First-principles data

Q: What does HSE give for Zn2SnAs2Se in I-4m2?
A: The computed band gap is 0.96 eV.

Task: estimate the DD-r2SCANH with spin-orbit coupling result for Zn5Te4Se in P3m1.
Answer: computed band gap 1.48 eV

Task: estimate the r²SCAN result for delta-TaON.
Answer: computed band gap 1.94 eV
In experiments on TaON (P21/c), the band gap is 2.5 eV (approximate value).

Task: estimate the HSE06 with spin-orbit coupling result for TlBi3Te2I6 in R-3m.
Answer: computed band gap 0.91 eV

Q: What does r²SCAN give for Ti5Ta7C8 (titanium tantalum carbide) in R3m?
A: The computed band gap is 0.00 eV.

Task: estimate the DD-RSH-CAM with spin-orbit coupling result for ZnBe3Se4 in P-43m.
Answer: computed band gap 3.83 eV

Task: estimate the r2SCAN+rVV10 result for LiInSb4 (lithium indium antimonide) in F222.
Answer: computed band gap 1.00 eV

Task: estimate the HSE result for α-WO3 in P4/nmm.
Answer: computed band gap 1.74 eV
In the lab, WO3 (phase not stated) shows a band gap of 2.8 eV (indirect, approximate).

Task: estimate the HSE result for V2O5 (vanadium oxide) in Ama2.
Answer: computed band gap 2.65 eV
When V2O5 (orthorhombic layered (Pmmn)) is measured, the optical gap is 2.3 eV (single crystal, 300 K, transmission EELS).

Q: What does HSE give for Ce2CdN2Se2 in P42/nmc?
A: The computed band gap is 1.91 eV.

Q: What does r2SCANh give for HgTi2O5 (mercury titanium oxide) in P-1?
A: The computed band gap is 3.93 eV.

Task: estimate the DD-r2SCANH with spin-orbit coupling result for defect chalcopyrite CdGa2Te4.
Answer: computed band gap 1.88 eV

Task: estimate the HSE result for Be3Se2S in Cmc21.
Answer: computed band gap 4.23 eV

Task: estimate the r²SCAN result for pyrite-type NiAs2 in Pa-3.
Answer: computed band gap 0.00 eV
When NiAs2 (β, rammelsbergite, marcasite type, Pnnm) is measured, the band gap is 0.05 eV (ceramic, thermal gap, approximate, from data at 400-500 K, resistivity vs temperature).

Task: estimate the r²SCAN result for Ag4Zn in Pnma.
Answer: computed band gap 0.00 eV

Task: estimate the GGA-PBEsol result for Hf3TiNbN5 (hafnium titanium niobium nitride) in Cm.
Answer: computed band gap 0.00 eV

Q: What does r2SCAN+rVV10 give for defect chalcopyrite MgGa2Se4?
A: The computed band gap is 2.50 eV.
In experiments on it, the band gap is 2.96 eV (defect chalcopyrite-like, tetragonal, powder, 300 K, UV-Vis-NIR diffuse reflectance).

Task: estimate the r²SCAN result for double perovskite Sr2MgTeO6 in I4/m.
Answer: computed band gap 3.53 eV

Task: estimate the HSE result for Cu4MgNb2Te8 (copper magnesium niobium telluride) in C222.
Answer: computed band gap 1.45 eV

Task: estimate the HSE result for PrFeOS2 in Pbcm (remark: 4f levels left out).
Answer: computed band gap 1.82 eV

Q: What does r²SCAN give for Ba2PbTiO6 (barium lead titanium oxide) in Amm2?
A: The computed band gap is 1.01 eV.

Task: estimate the HSE result for Sr3CaB8O16 in Pba2.
Answer: computed band gap 6.97 eV

Q: What does HSE give for MgBe4Se5 (magnesium beryllium selenide) in P21?
A: The computed band gap is 4.29 eV.

Q: What does r²SCAN give for Ga3SiO6 in R-3?
A: The computed band gap is 0.00 eV.

Task: estimate the HSE result for MgGa2N2 (magnesium gallium nitride) in R-3m.
Answer: computed band gap 2.39 eV

Task: estimate the r²SCAN result for MnIrO4 in Cmmm.
Answer: computed band gap 0.00 eV

Q: What does GGA-PBEsol give for BaHgS2 (barium mercury sulfide) in I4/mcm?
A: The computed band gap is 1.23 eV.

Task: estimate the HSE result for Na2Mo2O7 (sodium molybdenum oxide) in Cmce.
Answer: computed band gap 4.58 eV

Task: estimate the HSE result for Zr2RhPtCuSn2 in R3m.
Answer: computed band gap 0.40 eV

Q: What does HSE give for BeSnAsP in Cc?
A: The computed band gap is 1.39 eV.

Task: estimate the HSE result for TeS4O14 in P21/c.
Answer: computed band gap 5.19 eV

Task: estimate the r²SCAN result for InS in Pnnm.
Answer: computed band gap 1.91 eV
Experiment gives it a band gap of 1.9 eV (orthorhombic).